DFT results

Task: estimate the DFT-PBEsol result for α-Sn (Fd-3m).
Answer: DOS within ~0.2 eV of E<sub>F</sub> 0.064 states/eV per atom, G<sub>H</sub> 22.01 GPa, modulus of elasticity (Hill average) 56.32 GPa, single-crystal elastic constant C11 63.30 GPa, single-crystal elastic constant C12 32.14 GPa and single-crystal elastic constant C44 27.75 GPa
Measurements on it find a C11 of 69 GPa (gray tin, 300 K), a C12 of 29 GPa (diamond) and a C44 of 32 GPa (inelastic neutron scattering data). Measurements on Sn (I41/amd) find a shear modulus of 18.4 GPa (cast). Measurements on Sn (β (tetragonal), I41/amd) find a Young's modulus of 44 GPa.

Q: What does DFT-PBE give for ordered Sn<sub>0.25</sub>Si<sub>0.25</sub>Ge<sub>0.5</sub> (Fmm2, No. 42)?
A: The DOS within ~0.2 eV of E<sub>F</sub> is 0.048 states/eV per atom.

Task: estimate the rVV10 result for CeYCo<sub>4</sub>Si<sub>4</sub> (C2/m, No. 12) (+1% (001) biaxial strain) (remark: doubtful).
Answer: DOS within ~0.2 eV of E<sub>F</sub> 0.786 states/eV per atom

Task: estimate the DFT-r2SCAN result for PtPd<sub>2</sub>Ni<sub>3</sub>Si<sub>3</sub> (Amm2, No. 38).
Answer: DOS within ~0.2 eV of E<sub>F</sub> 0.239 states/eV per atom

Q: What does DFT (LDA) give for CoCu (P-6m2, No. 187) (+1.5% (10-10) biaxial strain)?
A: The DOS within ~0.2 eV of E<sub>F</sub> is 1.166 states/eV per atom, the ⟨v<sub>F</sub>⟩ is 2.801 10⁵ m/s, the spin polarization near the Fermi level is -64.94 %, the largest local magnetic moment (spin contribution) is 1.434 μB, the E<sub>strained</sub> − E<sub>unstrained</sub> is 4.613 meV per atom and the avg. in-plane stress (+ = tension) is 4.737 GPa.

Task: estimate the WC result for TiCoNi<sub>2</sub>Al<sub>2</sub> (Amm2, No. 38) (pressure: 12 GPa).
Answer: DOS within ~0.2 eV of E<sub>F</sub> 0.618 states/eV per atom

Task: estimate the DFT-PBE result for CoMn<sub>3</sub>B<sub>2</sub> (Fmm2, No. 42).
Answer: DOS within ~0.2 eV of E<sub>F</sub> 1.132 states/eV per atom, spin polarization near the Fermi level 49.94 % and largest local magnetic moment (spin contribution) 1.247 μB

Q: What does DFT-PBEsol give for Fe<sub>6</sub>GaSn (P-6m2, No. 187) (ferromagnetic (0001) sheets with alternating magnetization)?
A: The DOS within ~0.2 eV of E<sub>F</sub> is 1.139 states/eV per atom, the spin polarization near the Fermi level is -0.08 %, the largest local magnetic moment (spin contribution) is 1.897 μB and the ΔE relative to the FM-initialized calculation is 153.9 meV per Fe atom.

Q: What does r2SCAN+SOC give for rock-salt InP (Fm-3m)?
A: The DOS within ~0.2 eV of E<sub>F</sub> is 0.502 states/eV per atom, the ⟨v<sub>F</sub>⟩ is 6.968 10⁵ m/s, the G<sub>H</sub> is 43.07 GPa, the modulus of elasticity (Hill average) is 110.7 GPa, the single-crystal elastic constant C11 is 165.4 GPa and the single-crystal elastic constant C12 is 45.83 GPa.
When InP (F-43m) is measured, the Young's modulus is 86 GPa. When InP (zincblende, F-43m) is measured, the shear modulus is 36.5 GPa (isotropic polycrystal average).

Task: estimate the optB88-vdW result for SnNbS<sub>2</sub>Se<sub>2</sub> (P3m1, No. 156).
Answer: DOS within ~0.2 eV of E<sub>F</sub> 0.597 states/eV per atom

Q: What does DFT-PBEsol give for KMnH<sub>3</sub> (Pm-3m, No. 221) (remark: doubtful)?
A: The DOS within ~0.2 eV of E<sub>F</sub> is 0.433 states/eV per atom and the spin polarization near the Fermi level is -67.56 %.

Q: What does BLYP give for Pd<sub>3</sub>Pt<sub>3</sub>Si<sub>2</sub> (Pmmm, No. 47)?
A: The DOS within ~0.2 eV of E<sub>F</sub> is 0.305 states/eV per atom.